Volume: theory against experiment

In2H2Te2SO11 (C2/c). Calculations give 12.9 Å³/atom with r2SCAN+rVV10. In the lab it is 13.00 Å³/atom (293 K, diffraction).

Bi4O7 (P-1). Calculations give 15.63 Å³/atom with r2SCAN, 15.68 Å³/atom with HSE06 and 15.37 Å³/atom with PBEsol. Experiment gives 15.47 Å³/atom (diffraction).

C2H14CuF8N2O4V2 (P-1). Calculations give 8.73 Å³/atom with r2SCAN+U+rVV10. Measurements give 9.03 Å³/atom (100 K, diffraction).

Mn2As2O7 (C2/m). Calculations give 12.58 Å³/atom with r2SCAN+U+rVV10, 12.61 Å³/atom with r2SCAN and 12.72 Å³/atom with r2SCAN+U. Measurements give 12.57 Å³/atom (295 K, diffraction).

NaBaScSi2O7 (P21/m). Calculations give 13.36 Å³/atom with r2SCAN and 13.21 Å³/atom with r2SCAN+rVV10. In the lab it is 13.35 Å³/atom (diffraction).

Cs3(B12H12)I (R-3m). Calculations give 14.24 Å³/atom with r2SCAN. Measurements give 14.07 Å³/atom (diffraction).

KVP2S7 (C2). Calculations give 25.42 Å³/atom with PBE and 24.26 Å³/atom with r2SCAN. In the lab it is 23.32 Å³/atom (diffraction).

NaTbP4O12 (P21/c). Calculations give 12.63 Å³/atom with r2SCAN. Experiment gives 12.68 Å³/atom (296 K, diffraction).